compound; space group; case; lab value; functional; remark; result
ordered Sn0.5Ge0.5; P3m1, No. 156; -3.6% uniaxial deformation along [0001]; -; r²SCAN+SOC; -; density of states within about 0.2 eV of the Fermi level 0.082 states/eV per atom
SnSi4CGe4; Cm, No. 8; -; -; DFT-PBEsol; -; density of states within about 0.2 eV of the Fermi level 0.080 states/eV per atom
Zn2LaTaN4; I-4m2; -; -; DFT (r2SCAN); -; density of states within about 0.2 eV of the Fermi level 0.013 states/eV per atom
Rb3In; Fm-3m; at 6 GPa; -; DFT-PBEsol; -; "density of states within about 0.2 eV of the Fermi level 1.402 states/eV per atom; mean Fermi velocity 2.671 10⁵ m/s"
θ-TaN; P-6m2; -; -; LAK; -; density of states within about 0.2 eV of the Fermi level 0.023 states/eV per atom
LuRu3Si2; P6/mmm, No. 191; -; -; rVV10; doubtful; density of states within about 0.2 eV of the Fermi level 0.791 states/eV per atom
ordered Hg0.5Zn0.5; P-6m2, No. 187; -; -; DFT-PBE; -; density of states within about 0.2 eV of the Fermi level 0.319 states/eV per atom
PdTaNbS6; Cm, No. 8; +0.75% uniaxial deformation along [010]; -; PBE+D3(BJ); -; "density of states within about 0.2 eV of the Fermi level 0.155 states/eV per atom; energy relative to the unstrained cell 0.477 meV/atom; uniaxial stress, positive in tension 1.238 GPa"
InGaNAs; P3m1; +1.2% uniaxial strain along [11-20]; -; DFT-PBEsol; -; "density of states within about 0.2 eV of the Fermi level 0.123 states/eV per atom; energy relative to the unstrained cell 0.601 meV/atom; uniaxial stress, positive in tension 0.946 GPa"
NbMoN2; P63/mmc, No. 194; +3% (0001) biaxial strain, out-of-plane dimension fixed; -; RPBE; -; density of states within about 0.2 eV of the Fermi level 0.379 states/eV per atom
gamma-MoC; -; -0.5% uniaxial deformation along [0001]; -; DFT-PBE; -; "density of states within about 0.2 eV of the Fermi level 0.216 states/eV per atom; mean Fermi velocity 5.563 10⁵ m/s; energy relative to the unstrained cell 0.700 meV/atom; uniaxial stress, positive in tension -3.987 GPa"
ordered W0.625Mo0.375; P2, No. 3; under 16 GPa pressure; -; WC; -; density of states within about 0.2 eV of the Fermi level 0.497 states/eV per atom
CdTiO2Te; P4/mmm, No. 123; -; -; optB86b-vdW; -; density of states within about 0.2 eV of the Fermi level 0.236 states/eV per atom
VAg3; Pm-3m, No. 221; uniaxial ε_[111] = +1%, ε⊥ = 0; -; PW91; -; "density of states within about 0.2 eV of the Fermi level 0.709 states/eV per atom; mean Fermi velocity 3.346 10⁵ m/s; spin polarisation near the Fermi level 33.78 %; largest spin moment on one atom 2.628 μB"
Ba2CaSi6; P-3m1, No. 164; -; -; PBE+D3; -; density of states within about 0.2 eV of the Fermi level 0.292 states/eV per atom
BaMgAsCl; P4/nmm, No. 129; -; -; RPBE; -; density of states within about 0.2 eV of the Fermi level 0.150 states/eV per atom
FeRhNi2; Pmm2, No. 25; -; -; DFT (LDA); -; "density of states within about 0.2 eV of the Fermi level 1.075 states/eV per atom; spin polarisation near the Fermi level -5.77 %; largest spin moment on one atom 2.817 μB"
PdNi3Si4; Pm, No. 6; +3% (001) biaxial strain, out-of-plane dimension fixed; -; DFT-PBEsol; -; "density of states within about 0.2 eV of the Fermi level 0.272 states/eV per atom; energy relative to the unstrained cell 27.03 meV/atom; mean in-plane stress, positive in tension 10.78 GPa"
Mg2LiGe; F-43m, No. 216; -; -; DFT-PBEsol; doubtful; "density of states within about 0.2 eV of the Fermi level 0.394 states/eV per atom; mean Fermi velocity 7.763 10⁵ m/s"
rutile NbO2; P42/mnm; -; -; DFT-PBE; -; density of states within about 0.2 eV of the Fermi level 0.518 states/eV per atom
bcc Ba; -; -; C11 = 12.6 GPa (single crystal), C12 = 8 GPa (single crystal), C44 = 10 GPa (bcc); PBE+D4; -; "density of states within about 0.2 eV of the Fermi level 1.074 states/eV per atom; mean Fermi velocity 3.508 10⁵ m/s; elastic constant C11 8.15 GPa; elastic constant C12 8.07 GPa; elastic constant C44 10.08 GPa"
TaWSe4; -; ultrathin sheet, biaxial strain ε∥ = +2.25%; -; DFT-PBE; -; density of states within about 0.2 eV of the Fermi level 0.488 states/eV per atom
Zr5C2N3; C2/m, No. 12; -; -; DFT (r2SCAN); -; density of states within about 0.2 eV of the Fermi level 0.264 states/eV per atom
Ca6BiPbN2; Fm-3m; -; -; r²SCAN+SOC; -; density of states within about 0.2 eV of the Fermi level 0.411 states/eV per atom
VW3; Cmmm, No. 65; +1% (001) biaxial strain, out-of-plane dimension fixed; -; DFT-PBEsol; -; "density of states within about 0.2 eV of the Fermi level 0.485 states/eV per atom; energy relative to the unstrained cell 5.963 meV/atom; mean in-plane stress, positive in tension 6.335 GPa"
MoReSe4; Cm; on the lattice of MoReTe4; -; DFT (LDA); -; density of states within about 0.2 eV of the Fermi level 0.479 states/eV per atom
Fe; Fm-3m, No. 225; -; Fe (Im-3m): shear modulus = 83 GPa (298 K), Young's modulus = 212 GPa (polycrystal, 293 K, flexural resonance); DFT-PBE; doubtful; "density of states within about 0.2 eV of the Fermi level 1.717 states/eV per atom; mean Fermi velocity 3.579 10⁵ m/s; shear modulus (Hill average) 177.4 GPa; Young's modulus (Hill average) 442.4 GPa; elastic constant C11 433.2 GPa; elastic constant C12 219.7 GPa"
Si3C; P-4m2, No. 115; -; -; DFT (r2SCAN); -; density of states within about 0.2 eV of the Fermi level 0.079 states/eV per atom
Zr2HfN3; Immm, No. 71; -; -; optB88-vdW; -; density of states within about 0.2 eV of the Fermi level 0.320 states/eV per atom
Pt3Se4Te2; P3m1, No. 156; +2% (0001) biaxial strain, out-of-plane dimension fixed; -; rev-vdW-DF2; -; "density of states within about 0.2 eV of the Fermi level 0.347 states/eV per atom; energy relative to the unstrained cell 11.55 meV/atom; mean in-plane stress, positive in tension 4.073 GPa"
Pb3GeSn2; Cm, No. 8; -; -; LAK; -; density of states within about 0.2 eV of the Fermi level 0.200 states/eV per atom
Ba2PbSnO6; P4/mmm, No. 123; -; -; DFT (r2SCAN); doubtful; density of states within about 0.2 eV of the Fermi level 0.021 states/eV per atom